compound, symmetry, case, functional, remark, result, experiment
Ti2Ni2GaP, R3m, -, r²SCAN, -, bulk modulus B 161 GPa, -
HfWN, P31m, +0.8% biaxial strain in the (11-20) plane, r²SCAN, -, perpendicular strain ε_⊥ along the (11-20) normal -0.588 %, -
SnHfO₂S, P4/mmm, at 4 GPa, r²SCAN, -, a 4.040 Å; c-axis length 5.079 Å; mass per unit volume 7.235 g/cm^3; mean nearest-neighbour (NN) spacing 2.291 Å; shortest center-to-vertex distance in the S coordination polyhedron 2.540 Å; maximum distance from S to its first-shell neighbors 2.857 Å, -
α-Ti, P63/mmc, +1.5% uniaxial strain along [0001], EAM (force field), without LO-TO splitting, highest Γ-point phonon frequency 303 cm⁻¹, -
NbWCr₂N₂, P4/nmm, "+1.5% biaxial strain in the (100) plane, other dimensions held", MACE-MPA-0 (machine-learned potential), -, E(ε) − E(0) 7.902 meV per atom; ⟨σ_∥⟩ (tension positive) 7.125 GPa, -
LiI, P63mc, -, PBEsol, -, lowest zone-center optical phonon frequency (negative if imaginary) 27.66 cm⁻¹; one-third of the trace of the high-frequency dielectric tensor 3.289; isotropically averaged refractive index n(λ → ∞) 1.814; optical anisotropy Δn (n_e − n_o) 0.014, "LiI (Fm-3m): electronic permittivity = 3.8 (tabulated); LiI (NaCl type, Fm-3m): refractive index = 1.955 (at 589 nm, 291 K)"
BaCuGaP₂, I-4m2, +2.25% shear strain between [100] and [001], PET-OMat-S (machine-learned potential), -, E(ε) − E(0) 0.695 meV per atom; shear stress 0.463 GPa, -
Na₃PSe₃, P2₁3, -, LDA, -, mean atomic volume 23.1 Å³/atom, -
V2MoO8, -, sheet, r²SCAN, -, m_e* 0.99 mₑ, -
MgAgAs-type TiPtGe, -, -0.5% biaxial strain in the (111) plane, PBEsol, without LO-TO splitting, highest Γ-point phonon frequency 251 cm⁻¹, -
LiRuN, P6₃mc, "+2.4% biaxial strain in the (0001) plane, other dimensions held", PBEsol, -, lowest zone-center optical phonon frequency (negative if imaginary) 49.90 cm⁻¹, -
Sr₂SnTiO₆, P4/mmm, -, PBE, -, formation energy from the elements -2.66 eV atom⁻¹, -
BaB₂ZrO₆, R-3, "+2% biaxial strain in the (0001) plane, other dimensions held", HSEsol, -, calculated bandgap 5.73 eV, -
Al₃AsSb₂, Imm2, -, PBE, -, lowest zone-center optical phonon frequency (negative if imaginary) 67.24 cm⁻¹, -
ZrGeSi2O8, C2, -, PW91, -, m_e* 0.71 mₑ, -
LuGaO₃, P6₃/mmc, +0.5% biaxial strain in the (0001) plane, PBE, -, E(ε) − E(0) 0.377 meV per atom; ⟨σ_∥⟩ (tension positive) 1.136 GPa, -
ScInGa₂O₆, Cm, +1% biaxial strain in the (001) plane, PBE, -, E(ε) − E(0) 1.481 meV per atom; ⟨σ_∥⟩ (tension positive) 2.159 GPa, -
SnSiO₄, P2₁, +3% biaxial strain in the (001) plane, PBEsol, doubtful, hole effective mass (harmonic mean over directions) 4.956 mₑ, -
Ir2GeSi, Pmn21, -, PET-OMat-S (machine-learned potential), -, mean atomic volume 15.3 Å³/atom, -
AgCuNiSn, R3m, -, MACE-MPA-0 (machine-learned potential), -, lowest zone-center optical phonon frequency (negative if imaginary) 33.32 cm⁻¹, -
Ag₂S, Cmcm, -0.5% biaxial strain in the (001) plane, HSE06, -, calculated bandgap 2.20 eV, "unstrained Ag2S (α, acanthite, P21/c): band gap = 0.9 eV (300 K, direct)"
SiGe, R3m, +0.5% biaxial strain in the (11-20) plane, PET-OMat-S (machine-learned potential), -, mean atomic volume 22.1 Å³/atom, -
LiInTe₂, R-3m, -, SevenNet-l3i5 (machine-learned potential), -, elastic tensor component C44 11.34 GPa; Poisson's ratio from the Hill-averaged bulk and shear moduli 0.320; longitudinal sound velocity v_l (polycrystalline) 2.932 km/s; isotropic aggregate V_S 1.508 km/s; Debye characteristic temperature from elastic data 165.9 K, -
Bi₂ScSbSe₂Te₄, -, "two-dimensional crystal, +1.5% biaxial strain in its plane", GLLB-SC, -, hole effective mass (harmonic mean over directions) 1.096 mₑ, -
HfZrO4, P21/m, -, PBE, -, shortest center-to-vertex distance in the O coordination polyhedron 2.063 Å; maximum distance from O to its first-shell neighbors 2.081 Å, -
InAlO₃, Imma, -, WC, -, hole effective mass (harmonic mean over directions) 1.672 mₑ, -
ZrSSe, -, sheet, LDA, doubtful, EA 5.37 eV, -
Pd2InSb, Pmma, -, r²SCAN, doubtful: it includes the strain energy of another functional's geometry, formation energy from the elements -0.42 eV atom⁻¹, -
o-HfO₂, Pca2₁, +2% biaxial strain in the (001) plane, PBEsol, -, hole effective mass (harmonic mean over directions) 1.892 mₑ; ⟨σ_∥⟩ (tension positive) 8.855 GPa, -
MnGa, P213, -, PBE, -, N(E) within ~0.2 eV of E_F 0.922 states/eV per atom; DOS spin polarization near E_F -22.68 %; maximum spin magnetic moment on a single atom 2.349 Bohr magnetons, -
Sr₂GaVN₄, P4mm, -, PBEsol, -, a 3.804 Å; c-axis length 7.585 Å; mass per unit volume 5.325 g/cm^3; mean nearest-neighbour (NN) spacing 2.028 Å, -
WMoCu₃Al₃, Pmm2, +1.6% uniaxial strain along [100], PBE, -, N(E) within ~0.2 eV of E_F 0.513 states/eV per atom; E(ε) − E(0) 0.963 meV per atom; longitudinal stress in uniaxial tension (+) or compression (−) 1.476 GPa, -